First-principles data

Q: What does r²SCAN give for Zr3VN4 (space group Cmmm)?
A: The magnetic moment is 0.22 μB per atom.

Task: estimate the PBE result for a film with its surfaces parallel to the (11-20) planes of CoPd (thickness ~8 Å, Fe replacing the outermost Pd atoms).
Answer: magnetic moment 1.52 μB per atom

Task: estimate the PBEsol result for TaVSe8 (space group P422).
Answer: magnetic moment 0.04 μB per atom

Task: estimate the BLYP result for PtCoCu6 (space group P4/mmm).
Answer: magnetic moment 0.16 μB per atom

Task: estimate the PBEsol result for TiTa2VO8 (space group P2/m).
Answer: magnetic moment 0.21 μB per atom

Q: What does PBEsol give for a (001) film of Sr2FeO4 (about 12 Å thick (on the ordered crystal's own axes))?
A: The magnetic moment is 0.48 μB per atom.

Q: What does PBE give for CuAl2-type CrSb2?
A: The magnetic moment is 0.69 μB per atom.
Measurements on CrSb2 (I4/mcm) find a saturation moment per atom of 0.4 μB (saturation moment).

Q: What does optB86b-vdW give for CoAg (space group P-6m2)?
A: The magnetic moment is 0.84 μB per atom.

Task: estimate the LDA result for the (100) surface of Co3NiCu2 (space group C2/m) (8.3 Å film).
Answer: magnetic moment 0.86 μB per atom

Task: estimate the r²SCAN result for MoMnCo2P2 (space group Pmn21).
Answer: magnetic moment 0.78 μB per atom

Q: What does PBEsol give for the (010) face of RhCo2 (space group Immm) (t_film = 3.6 Å)?
A: The magnetic moment is 1.65 μB per atom.

Q: What does PBE+D2 give for CaMnSi (space group P4/nmm)?
A: The magnetic moment is 0.66 μB per atom.

Q: What does PBEsol give for the (110) face of MnCoPtNi (space group Pmm2) (t_film = 6.4 Å)?
A: The magnetic moment is 1.63 μB per atom.

Task: estimate the PBE+U result for CoCuFe4O8 (space group F-43m).
Answer: magnetic moment 1.57 μB per atom
Measurements on Cu0.5Co0.5Fe2O4 (alloy, spinel, Fd-3m) find a saturation moment per atom of 0.34207 μB (powder, 298 K, room-temperature value, SQUID magnetometry).

Task: estimate the PBE result for L10 MnGa.
Answer: magnetic moment 1.21 μB per atom

Q: What does PBE give for MnTiAsSb (space group P3m1)?
A: The magnetic moment is 0.84 μB per atom.